Calculated properties

Formula  Symmetry  Method  Remark  Formation energy per atom [eV/atom]  lab value
cubic HfTiIr₆  Fm3̄m  HSE06  -  -0.88  -
trigonal NiCo₂Si₂  P3m1  PET-OMat-S (machine-learned potential)  -  -0.37  -
cubic In₄As₃P  Pm3̄m  PET-OMAD-S (machine-learned potential)  -  -0.04  -
monoclinic AgHg₂InSeS₃  Cm  HSE06  -  -0.39  -
CrAl3Ga  R-3m  PBEsol  -  -0.04  -
rhombohedral Ti₂V₃Mn  R3̄m  PET-OMat-S (machine-learned potential)  -  -0.13  -
tetragonal In₅P₂Sb₃  I4̄m2  MACE-MPA-0 (machine-learned potential)  -  -0.13  -
trigonal TaV₂Pd₉  P3̄m1  LAK  doubtful: it includes the strain energy of another functional's geometry  -0.20  -
double perovskite Ca₂LaTaO₆  -  MACE-MPA-0+D3(BJ) (machine-learned potential)  -  -3.37  -
trigonal BaCaAg₂P₂  P3̄m1  PET-MAD-S 1.6 (machine-learned potential)  -  -0.88  -
tetragonal Cu₃AlS₄  I4̄2m  r2SCAN  -  -0.65  -
trigonal Pt₂TeS₃  P3̄m1  HSE06+D3(BJ)  doubtful: it relaxed to a cell whose proportions differ from the given one's by over 8%  -0.49  -
monoclinic Rb₂KPdCl₄F₂  C2/m  PBEsol  -  -1.68  -
tetragonal Hg₄S₃Se  I4/mmm  r2SCAN  -  -0.08  -
orthorhombic CaZn₂O₃  Immm  PBEsol  -  -1.89  -
trigonal In₂Al₂PN₃  P3m1  HSE06  doubtful: it includes the strain energy of another functional's geometry  -0.33  -
anorpiment (arsenic trisulfide)  P1̄  PET-OMat-S+D3(BJ) (machine-learned potential)  -  -0.20  As2S3 (P21/c): formation enthalpy = -91.61 kJ/mol, or -0.1899 eV/atom (298 K, fluorine bomb calorimetry)
trigonal Sb₅AsP₆  P31m  rVV10  -  0.13  -
Bi2InTeSe3Cl  Cm  r2SCAN  -  -0.58  -
monoclinic In₃AlAs₂SbP  Cm  r2SCAN+rVV10  -  -0.34  -
orthorhombic Sr₂BeP₂  Cmc2₁  rMS-RPBEl  -  -0.93  -
monoclinic FrPtCl₅F  Cm  r2SCAN  -  -1.11  -
cubic MgAuIn  F4̄3m  PET-OMat-S (machine-learned potential)  -  -0.42  -
Ba2AuO3  Immm  GAM  -  -1.57  -